formula; space group; theory; volume [Å³/atom]; measured
Sc₃Te; Cmcm; AM05; 23.0; -
Ga₂InScO₆; Imm2; r2SCAN; 11.3; -
Al₆Ag₅InTi₄; Fmmm; MACE-MPA-0 (machine-learned potential); 16.7; -
ZnRh₅Mo₄; P4/mmm; MACE-MPA-0 (machine-learned potential); 14.6; -
lanthanum dititanate; C2/m; PBEsol; 16.2; La2Ti2O7 (P21): volume = 12.65 Å³/atom (diffraction)
Bi₂Hg; P3̄m1; r2SCAN; 33.9; -
MnAu5Al; P4/mmm; PBEsol; 17.1; -
Zn3S2Se; P31m; SevenNet-0 (machine-learned potential); 21.3; -